Computed values

Q: What does revTPSS give for cubic BaZrO$_{3}$ [Pm$\bar{3}$m, No. 221] (remark: without LO-TO splitting)?
A: The top optical phonon is 503 cm-1.
Experiment gives it a highest zone-centre phonon of 516 cm⁻¹ (cubic perovskite, single crystal, infrared reflectivity with Kramers-Kronig analysis).

Q: What does LAK give for cubic BAs [F$\bar{4}$3m, No. 216] (remark: without LO-TO splitting)?
A: The top optical phonon is 701 cm-1.
Experimentally, it has a highest zone-centre phonon of 698 cm⁻¹ (zinc blende, single crystal, 294 K, Raman spectroscopy).

Task: estimate the MS2 result for rocksalt KI (remark: without LO-TO splitting).
Answer: top optical phonon 99 cm-1
In the lab, KI (Fm-3m) shows a highest zone-centre phonon of 101 cm⁻¹ (film, far-infrared transmission).

Task: estimate the revTPSS result for tetragonal ZrSiS [P4/nmm, No. 129] (remark: without LO-TO splitting).
Answer: top optical phonon 355 cm-1
In the lab, it shows a highest zone-centre phonon of 347 cm⁻¹ (tetragonal PbFCl-type, single crystal, 300 K, Raman spectroscopy).